When orthoferrite SmFeO3 is calculated with LDA (remark: 4f moments left out), the μ_spin(Fe) is 1.97 μ_B. Measurements on SmFeO3 (Pnma) find an ordered moment of 3.692 μB (single crystal, for Fe, single-crystal neutron diffraction at 300 K).

We ran r2SCAN+D3 on beta-silver molybdate (remark: D3 may have made this false) and found that its unit-cell edge length a is 9.248 Å. Measurements on Ag2MoO4 (Fd-3m) find a = 9.26 Å (spinel).

We ran BLYP on aluminum antimonide (AlSb) and found that its TO(Γ) frequency is 290 cm^-1. Experiment gives it a zone-centre TO phonon of 319 cm⁻¹ (zincblende).

We ran HSE06 on ε-iron monosilicide and found that its unit-cell edge length a is 4.502 Å. In experiments on it, a = 4.483 Å.

When cotunnite-type barium iodide is calculated with PBEsol, the unit-cell edge length a is 8.759 Å, the lattice parameter b is 5.227 Å and the length of lattice vector c is 10.570 Å. Experimentally, it has a = 8.922, b = 5.304, c = 10.695 Å (diffraction, on the paper's own axes).

When Ni (Fm-3m) is calculated with PBE, the unit-cell edge length a is 3.518 Å. Measurements on it find a = 3.524 Å (fcc).

We ran BEEF-vdW on W5B21 (P63/m) and found that its unit-cell edge length a is 8.995 Å and its length of lattice vector c is 6.373 Å.

We ran vdW-DF2 on CuInTe2 (I-42d) and found that its v_L is 3.21 km/s, its speed of sound (shear) is 1.72 km/s and its T_D is 174 K. Measurements on it find a longitudinal speed of sound of 3.516 km/s (polycrystal, 295 K, ultrasonic pulse-echo), a transverse speed of sound of 1.85 km/s (at room temperature, by ultrasonic pulse-echo, on a polycrystal) and a Debye temperature of 195 K (chalcopyrite).